Calculated properties

| formula | space group | system | method | remark | result | measured |
|---|---|---|---|---|---|---|
| Cu6SiGe | Pmm2 | -3% uniaxial strain along [100] | optB88-vdW | - | DOS near E_F (about ±0.2 eV) 0.269 states/eV per atom | - |
| Al5Cr2V2 | No. 71 | +1% biaxial strain in the (001) plane | optPBE-vdW | - | DOS near E_F (about ±0.2 eV) 0.746 states/eV per atom; spin polarization near E_F -3.14 %; largest local magnetic moment (spin contribution) 1.165 μ_B | - |
| cubic perovskite CsCdF3 | Pm-3m | - | PBEsol | - | calculated min. direct gap 4.334 eV | - |
| FNa3Te | No. 221 | +1.5% biaxial strain in the (001) plane | HSE06 | - | ρ_calc 3.394 g/cm^3; mean nearest-neighbor separation 2.549 Å; minimum first-shell coordination distance d_min of Na 2.326 Å; maximum distance from Na to its first-shell neighbors 2.381 Å; strain component in the direction normal to (001) -0.806 % | - |
| Ru3Si3WZr2 | No. 38 | - | TPSS | - | calculated band gap 0.0 eV | - |
| GeTiZr2 | No. 63 | - | WC | - | DOS near E_F (about ±0.2 eV) 0.873 states/eV per atom | - |
| hcp Ni | No. 194 | +3% uniaxial strain along [0001] | r²SCAN-L | - | DOS near E_F (about ±0.2 eV) 1.643 states/eV per atom; mean Fermi speed 2.550 10⁵ m/s; spin polarization near E_F -80.23 %; largest local magnetic moment (spin contribution) 0.672 μ_B; strain energy 9.026 meV per atom; applied uniaxial stress (σ > 0 for tension) 8.341 GPa | unstrained Ni (Fm-3m): ordered moment = 0.6 μB (for Ni, reduced to saturation at 0 K) |
| CdPbSe6Sn4 | No. 10 | - | PET-OMat-S (machine-learned potential) | without LO-TO splitting | highest Γ-point phonon frequency 153 cm-1 | - |
| SeSiSn | No. 129 | - | r2SCAN | - | softest optical mode frequency at q = 0 (negative if unstable) -35.83 cm-1 | - |
| Ir2Pd3RuSi3 | No. 46 | - | HSE06 | - | DOS near E_F (about ±0.4 eV) 0.455 states/eV per atom | - |
| Cd2CuHgTe4 | No. 25 | - | MACE-MPA-0 (machine-learned potential) | - | heat of formation -0.3 eV/atom | - |
| GaO3Sc | No. 15 | - | SevenNet-l3i5 (machine-learned potential) | - | bulk modulus 148 GPa | - |